[non-SCC DFTB (tight binding)] α-quartz SiO₂, +1% [0001] uniaxial strain: mean atomic volume = 12.4 A^3/atom; vs experiment: unstrained SiO2 (P3221): volume = 13.03 Å³/atom (diffraction)